Relaxed structures from a DFT study of interstitial Fe in AlSb (F-43m)

They can include metastable forms and reference structures, such as a clean host or a free molecule. Learned potentials proposed many of the starting structures, and made any amorphous part.

A periodic cell (Al27FeSb27, net moment 4 μB), relaxed in DD-RSH-CAM with forces of up to 0.14 eV/Å left:
55
Lattice="9.2372 0 -9.2372 0 9.2372 -9.2372 9.2372 9.2372 0" pbc="T T T"
Sb 13.889 13.849 -16.958
Sb 10.775 10.795 -16.937
Sb 16.942 16.95 -16.94
Al 12.317 9.263 -15.395
Al 12.356 15.365 -15.36
Sb 10.783 7.713 -13.862
Sb 7.7 10.784 -13.853
Sb 13.854 10.835 -13.856
Fe 13.854 13.781 -13.855
Sb 16.962 13.846 -13.89
Sb 13.853 17.001 -13.859
Sb 10.758 13.848 -13.825
Al 15.35 15.359 -12.364
Al 12.32 6.17 -12.32
Al 9.206 9.205 -12.325
Al 15.394 9.264 -12.318
Al 12.231 12.268 -12.232
Sb 10.782 4.63 -10.78
Sb 7.669 7.653 -10.806
Sb 13.862 7.713 -10.783
Sb 4.624 10.784 -10.773
Sb 16.936 10.797 -10.777
Sb 13.82 13.847 -10.754
Sb 7.704 13.859 -10.772
Sb 10.773 16.951 -10.772
Sb 10.724 10.699 -10.726
Al 6.154 9.207 -9.266
Al 9.237 0.016 -9.239
Al 6.157 3.083 -9.232
Al 3.062 6.173 -9.224
Al 9.236 6.159 -9.24
Al 12.323 9.209 -9.208
Al 9.239 12.305 -9.234
Sb 7.694 4.63 -7.695
Sb 4.614 7.714 -7.692
Sb 10.797 7.66 -7.676
Sb 7.749 10.702 -7.744
Sb 13.854 10.783 -7.7
Sb 10.775 13.857 -7.699
Al 6.171 0.022 -6.171
Al 3.084 3.086 -6.157
Al 9.231 3.082 -6.159
Al 0.014 6.172 -6.176
Al 6.155 6.17 -6.154
Al 6.238 12.273 -6.24
Al 9.268 9.209 -6.149
Sb 4.621 4.627 -4.616
Sb 7.693 7.713 -4.612
Sb 10.778 10.785 -4.621
Al 3.069 0.023 -3.067
Al 0.009 3.082 -3.08
Al 6.16 3.086 -3.077
Al 9.226 6.173 -3.062
Al 3.08 3.081 -0.006
Al 6.177 6.175 -0.014

A periodic cell (Al27FeSb27, charge -1, net moment 3 μB), relaxed in HSE06 with forces of up to 0.15 eV/Å left:
55
Lattice="9.2372 0 -9.2372 0 9.2372 -9.2372 9.2372 9.2372 0" pbc="T T T"
Sb 13.89 13.878 -16.983
Sb 10.783 10.783 -16.936
Sb 16.942 16.932 -16.941
Al 9.257 12.325 -15.382
Al 15.365 12.345 -15.372
Al 12.383 15.358 -15.363
Sb 10.776 7.719 -13.855
Sb 7.71 10.782 -13.861
Sb 13.854 10.79 -13.855
Sb 16.986 13.871 -13.891
Sb 13.867 17.008 -13.872
Fe 13.815 13.833 -13.812
Sb 10.786 13.856 -13.824
Al 15.358 15.357 -12.388
Al 12.317 6.168 -12.318
Al 9.205 9.21 -12.313
Al 6.163 12.313 -12.316
Al 9.242 15.393 -12.315
Al 12.242 12.216 -12.245
Sb 10.778 4.624 -10.776
Sb 7.654 7.652 -10.806
Sb 13.852 7.721 -10.779
Sb 4.623 10.776 -10.771
Sb 16.936 10.787 -10.785
Sb 7.714 13.856 -10.787
Sb 13.821 13.855 -10.783
Sb 10.779 16.942 -10.776
Sb 10.709 10.716 -10.71
Al 15.38 12.326 -9.256
Al 9.234 6.162 -9.236
Al 6.176 9.232 -9.243
Al 12.31 9.213 -9.204
Al 3.093 12.324 -9.238
Al 9.219 12.305 -9.214
Al 12.316 15.39 -9.24
Sb 7.699 4.614 -7.698
Sb 4.623 7.706 -7.705
Sb 10.798 7.66 -7.657
Sb 7.692 10.781 -7.686
Sb 13.861 10.781 -7.71
Sb 10.788 13.857 -7.709
Al 6.171 0.021 -6.173
Al 0.038 6.159 -6.175
Al 6.16 6.163 -6.159
Al 3.089 9.242 -6.155
Al 9.246 9.234 -6.174
Al 12.319 12.313 -6.161
Sb 4.619 4.621 -4.618
Sb 7.706 7.705 -4.622
Sb 10.778 10.775 -4.62
Al 3.083 0.01 -3.08
Al 6.155 9.242 -3.089
Al 9.243 12.323 -3.095
Al 0 0.001 -0.003
Al 6.175 6.164 -0.041

A periodic cell (Al27FeSb27, charge -1, net moment 3 μB), relaxed in DD-RSH-CAM:
55
Lattice="9.2372 0 -9.2372 0 9.2372 -9.2372 9.2372 9.2372 0" pbc="T T T"
Sb 13.885 13.869 -16.992
Sb 10.782 10.785 -16.935
Sb 16.941 16.93 -16.941
Al 9.253 12.322 -15.385
Al 15.379 12.338 -15.387
Al 12.375 15.38 -15.383
Sb 10.781 7.718 -13.857
Sb 7.711 10.782 -13.864
Sb 13.851 10.792 -13.855
Sb 16.996 13.861 -13.887
Sb 13.862 17.023 -13.866
Sb 10.787 13.849 -13.829
Fe 13.821 13.843 -13.818
Al 15.381 15.38 -12.379
Al 12.312 6.162 -12.313
Al 9.209 9.211 -12.316
Al 6.156 12.309 -12.318
Al 9.24 15.392 -12.316
Al 12.232 12.203 -12.235
Sb 10.77 4.619 -10.769
Sb 7.666 7.668 -10.797
Sb 13.854 7.72 -10.783
Sb 4.619 10.772 -10.768
Sb 16.936 10.785 -10.783
Sb 13.825 13.85 -10.783
Sb 7.708 13.859 -10.792
Sb 10.774 16.941 -10.773
Sb 10.695 10.709 -10.695
Al 15.384 12.324 -9.253
Al 9.236 0.001 -9.237
Al 9.235 6.164 -9.237
Al 6.173 9.23 -9.241
Al 12.312 9.214 -9.206
Al 3.089 12.318 -9.243
Al 9.218 12.307 -9.213
Al 12.317 15.392 -9.238
Sb 7.704 4.616 -7.703
Sb 4.622 7.705 -7.703
Sb 10.788 7.674 -7.669
Sb 7.705 10.772 -7.698
Sb 13.865 10.782 -7.711
Sb 10.793 13.86 -7.704
Al 6.17 0.021 -6.171
Al 0.038 6.16 -6.171
Al 6.164 6.162 -6.162
Al 3.088 9.239 -6.157
Al 9.244 9.233 -6.173
Al 12.319 12.307 -6.156
Sb 4.62 4.627 -4.62
Sb 7.705 7.704 -4.619
Sb 10.773 10.771 -4.616
Al 3.078 0.013 -3.075
Al 0.01 3.08 -3.089
Al 6.156 9.239 -3.088
Al 6.171 6.163 -0.041

A periodic cell (Al27FeSb27, charge -2, net moment 2 μB), relaxed in DD-RSH-CAM with forces of up to 0.15 eV/Å left:
55
Lattice="9.2372 0 -9.2372 0 9.2372 -9.2372 9.2372 9.2372 0" pbc="T T T"
Sb 10.83 10.739 -16.995
Sb 13.945 13.803 -17.048
Sb 17.001 16.911 -16.995
Al 6.271 9.235 -15.497
Al 12.418 15.285 -15.466
Al 14.509 13.186 -14.515
Sb 17.061 13.762 -13.994
Sb 10.808 7.671 -13.893
Sb 7.732 10.749 -13.868
Sb 10.648 13.817 -13.88
Sb 13.912 17.061 -13.923
Sb 13.855 10.69 -13.841
Fe 13.034 14.691 -12.994
Al 15.499 15.275 -12.463
Al 9.258 9.181 -12.323
Al 12.318 12.215 -12.33
Al 6.183 12.279 -12.326
Sb 10.856 16.867 -10.862
Sb 10.803 4.589 -10.805
Sb 7.675 7.649 -10.837
Sb 13.89 7.664 -10.799
Sb 4.67 10.725 -10.783
Sb 10.758 10.733 -10.754
Sb 16.995 10.739 -10.829
Sb 7.741 13.809 -10.789
Sb 13.903 13.805 -10.645
Al 9.277 6.172 -9.283
Al 12.323 9.181 -9.252
Al 3.13 12.283 -9.285
Al 6.218 15.361 -9.289
Al 9.301 18.408 -9.308
Al 6.263 2.976 -9.223
Al 3.109 6.141 -9.211
Al 6.316 9.278 -9.204
Al 9.178 12.186 -9.179
Sb 10.8 13.805 -7.755
Sb 7.737 4.629 -7.733
Sb 4.678 7.713 -7.741
Sb 10.816 7.663 -7.677
Sb 13.88 10.739 -7.729
Sb 7.54 10.938 -7.542
Al 9.23 2.985 -6.251
Al 9.195 9.286 -6.309
Al 6.179 6.147 -6.182
Al 3.117 9.202 -6.192
Al 12.33 12.277 -6.186
Al 9.306 15.358 -6.223
Sb 4.649 4.58 -4.65
Sb 7.726 7.719 -4.678
Sb 10.788 10.725 -4.671
Al 3.115 0.002 -3.116
Al 3.109 6.12 -3.109
Al 9.182 6.15 -3.105
Al 6.189 9.193 -3.104
Al 9.287 12.282 -3.134

A periodic cell (Al27FeSb27, charge +1, net moment 3 μB), relaxed in DD-RSH-CAM with forces of up to 0.10 eV/Å left:
55
Lattice="9.2372 0 -9.2372 0 9.2372 -9.2372 9.2372 9.2372 0" pbc="T T T"
Sb 13.834 13.883 -16.951
Sb 10.769 10.784 -16.929
Sb 16.935 16.952 -16.925
Al 9.237 6.179 -15.397
Al 12.299 9.246 -15.395
Al 9.246 12.319 -15.392
Fe 13.781 13.855 -13.854
Sb 13.838 16.97 -13.857
Sb 10.774 7.707 -13.844
Sb 7.691 10.8 -13.85
Sb 13.833 10.792 -13.823
Sb 10.81 13.859 -13.841
Sb 16.949 13.867 -13.836
Al 9.243 3.071 -12.289
Al 6.165 6.19 -12.304
Al 12.313 6.166 -12.308
Al 9.206 9.228 -12.331
Al 15.404 9.245 -12.287
Al 9.252 15.412 -12.299
Al 12.244 12.235 -12.21
Sb 10.773 4.634 -10.769
Sb 7.682 7.717 -10.753
Sb 13.844 7.71 -10.767
Sb 4.614 10.797 -10.775
Sb 16.936 10.787 -10.759
Sb 13.841 13.85 -10.769
Sb 7.694 13.874 -10.777
Sb 10.774 16.952 -10.762
Sb 10.697 10.738 -10.717
Al 9.234 0.007 -9.226
Al 6.164 3.072 -9.221
Al 12.294 3.072 -9.237
Al 9.21 6.144 -9.24
Al 3.064 6.175 -9.227
Al 15.408 6.187 -9.235
Al 6.121 9.245 -9.226
Al 12.316 9.242 -9.22
Al 9.201 12.346 -9.204
Sb 7.69 4.626 -7.679
Sb 4.611 7.7 -7.678
Sb 10.709 7.739 -7.721
Sb 7.669 10.776 -7.688
Sb 13.84 10.792 -7.685
Sb 10.772 13.867 -7.686
Al 6.166 0.02 -6.165
Al 12.279 6.242 -6.221
Al 6.165 12.325 -6.168
Al 3.074 3.095 -6.143
Al 6.152 6.163 -6.14
Al 9.209 9.259 -6.125
Sb 4.611 4.633 -4.607
Sb 7.69 7.701 -4.599
Sb 10.772 10.791 -4.612
Al 3.06 0.019 -3.057
Al 6.153 3.097 -3.073
